DFT results

Crystal  Space group  Functional  Result  lab value
high-pressure orthorhombic iron tetraphosphide  -  HSE06  computed minimum direct band gap 2.19 eV  FeP4 (monoclinic, P21/c): band gap 0.32 eV (300 K, thermal gap, twice the resistivity activation energy, resistivity vs temperature)
orthorhombic barium yttrium oxide (BaY<sub>2</sub>O<sub>4</sub>)  Pnma  HSE06  computed minimum direct band gap 4.86 eV; computed E<sub>gap</sub> with SO coupling 4.85 eV; calculated density 5.81 g/cc; energy above the convex hull of competing phases -19 meV per atom  -
trigonal Zn<sub>2</sub>SrN<sub>2</sub>  P-3m1  HSE06  computed minimum direct band gap 1.65 eV  band gap 1.6 eV (powder)
rhombohedral GST124  -  HSE06  computed minimum direct band gap 0.66 eV  -
orthorhombic SbS  Pbcn  HSE06  computed minimum direct band gap 1.13 eV  -
orthorhombic SnLi<sub>2</sub>TeO<sub>6</sub>  Pnn2  HSE06  computed minimum direct band gap 4.21 eV; computed E<sub>gap</sub> with SO coupling 4.21 eV  band gap 4.0 eV
rhombohedral Sn<sub>3</sub>BiLiTe<sub>5</sub>  R3m  HSE06  computed minimum direct band gap 0.45 eV  -
rhombohedral zinc hexafluorostannate (ZnSnF<sub>6</sub>)  R-3  HSE06  computed minimum direct band gap 6.40 eV  -